DFT results

Task: estimate the DFT-HSE06 result for wurtzite HgTe.
Answer: theoretical energy band gap 0.0 eV
Experimentally, HgTe (phase not stated) has a band gap of 0.0 eV (zero-gap material).

Q: What does PBE+D3 give for AlBN2 (P-6m2)?
A: The average volume per atom is 13 Å³/atom.

Task: estimate the DFT-PBEsol result for anatase HfO₂ (shear strain of +2.4% between the [110] and [001] directions).
Answer: static εr 13
Experimentally, unstrained HfO2 (phase not stated) has a static permittivity of 25 (298 K).

Q: What does RPBE give for rhombohedral Si₂GeSn (#160)?
A: The average volume per atom is 25 Å³/atom.

Q: What does PET-OMat-S (machine-learned potential) give for orthorhombic Ga₂InAlP₃As (#44)?
A: The average volume per atom is 23 Å³/atom.

Task: estimate the DFT-PBE result for monoclinic GeSnO₄ (#14) (remark: without LO-TO splitting).
Answer: highest Γ-point phonon frequency 741 1/cm

Task: estimate the DFT-PBE result for monoclinic GeSi₃C (#12).
Answer: E_f 0.3 eV/atom

Q: What does BKS (force field) give for coesite (SiO₂)?
A: The average volume per atom is 12 Å³/atom.
In the lab, it shows a volume of 11.45 Å³/atom (diffraction).

Task: estimate the PBE+D3(BJ) result for triclinic Re₃S₄Cl (#2) (+3% biaxial strain parallel to (001), zero out-of-plane strain).
Answer: harmonic average of the effective mass of holes over crystal directions 0.994 mₑ, energy relative to the unstrained structure 14.90 meV atom⁻¹ and mean in-plane stress (negative in compression) 3.667 GPa

Task: estimate the DFT-r2SCAN result for tetragonal Ru₂LaP₂ (#139) (under biaxial strain of -1.2% in the (110) plane).
Answer: average DOS within approximately ±0.2 eV of the Fermi level 0.491 states/eV per atom, energy relative to the unstrained structure 4.829 meV atom⁻¹ and mean in-plane stress (negative in compression) -3.602 GPa

Task: estimate the PBE+D3(BJ) result for rhombohedral PbSiAs₂ (#160).
Answer: average volume per atom 28 Å³/atom

Task: estimate the DFT-r2SCAN result for Sr2TiZrO6 (P4/mmm).
Answer: average volume per atom 13 Å³/atom

Task: estimate the DFT-PBEsol result for monoclinic GeSi₂O₆ (#5) (+3% biaxial strain parallel to (001), zero out-of-plane strain).
Answer: conduction-band effective mass 0.53 mₑ

Q: What does DFT-r2SCAN give for cubic SrCl₂?
A: The bulk modulus is 38 GPa.
Experimentally, SrCl2 (Fm-3m) has a bulk modulus of 37.04 GPa (fluorite, single crystal, 300 K, isothermal, resonance).

Task: estimate the MACE-MPA-0 (machine-learned potential) result for monoclinic Al₄As₃Sb (#8).
Answer: E_f -0.4 eV/atom

Task: estimate the SevenNet-0 (machine-learned potential) result for rhombohedral CaCN₂ (#166) (under biaxial strain of +1% in the (0001) plane).
Answer: energy relative to the unstrained structure 0.987 meV atom⁻¹ and mean in-plane stress (negative in compression) 1.036 GPa

Q: What does vdW-DF2 give for zinc blende BeO?
A: The average volume per atom is 7 Å³/atom.
In experiments on BeO (P63mc), the volume is 6.90 Å³/atom (diffraction).

Task: estimate the GFN1-xTB (tight binding) result for chalcopyrite InGaP2 (I-42d) (+1.5% biaxial strain in the (001) plane).
Answer: average volume per atom 24 Å³/atom

Task: estimate the DFT-PBE result for WNBr (Cmmm).
Answer: average DOS within approximately ±0.2 eV of the Fermi level 0.668 states/eV per atom

Task: estimate the PET-OMat-S (machine-learned potential) result for Ru4IrNi3 (Fmm2) (-2% biaxial strain in the (010) plane).
Answer: energy relative to the unstrained structure 16.38 meV atom⁻¹ and mean in-plane stress (negative in compression) -10.71 GPa

Q: What does DFT (LDA) give for In8N5As3 (Pm)?
A: The E_f is 0.0 eV/atom.

Task: estimate the DFT-PBEsol result for Si2GeC (Cm) (+1% uniaxial strain along [010]).
Answer: average DOS within approximately ±0.2 eV of the Fermi level 0.151 states/eV per atom, energy relative to the unstrained structure 0.477 meV atom⁻¹ and longitudinal stress in uniaxial tension (+) or compression (−) 1.134 GPa

Q: What does DFT-PBE give for HfZr (Pm-3m)?
A: The average DOS within approximately ±0.2 eV of the Fermi level is 1.841 states/eV per atom, the mean carrier speed at the Fermi energy is 3.721 10⁵ m/s and the total energy with respect to the CuPt structure type is 73.79 meV atom⁻¹.

Task: estimate the PBE0@PBE result for rhombohedral CdMgSTe (#160) (under biaxial strain of +1% in the (112̄0) plane).
Answer: theoretical smallest valence-to-conduction band gap at the same k-point 2.016 eV

Q: What does DFT-PBEsol give for rhombohedral Sn₂K₂O₃ (#166)?
A: The theoretical energy band gap is 1.2 eV.

Q: What does DFT-r2SCAN give for rhombohedral Al₂AsSb (#160) (-1% [112̄0] uniaxial strain)?
A: The mean transverse strain ε_trans is 0.237 %.

Q: What does DFT-PBE give for cubic MnTiSr₂O₆ (#225)?
A: The magnetic moment is 0.3 μB/atom.

Task: estimate the SCAN result for monoclinic SbFeO₂F₂ (#15) (P = 8 GPa).
Answer: magnetic moment 0.0 μB/atom

Q: What does DFT (LDA) give for GaAlBi2 (P-4m2) (+2% uniaxial strain along [001]) (remark: without LO-TO splitting)?
A: The highest Γ-point phonon frequency is 297 1/cm.

Q: What does optB88-vdW give for Ge4SSeTe2 (P2/m)?
A: The average volume per atom is 25 Å³/atom.

Task: estimate the DFT (LDA) result for hexagonal SiC (#194).
Answer: average volume per atom 8 Å³/atom
In experiments on SiC (24-layer polytype, R3m), the volume is 10.37 Å³/atom (diffraction).

Task: estimate the DFT-PBEsol result for RbBiTe2 (P63/mmc).
Answer: wavenumber of the lowest-lying optical phonon at the Brillouin zone centre (negative if imaginary) 22.57 1/cm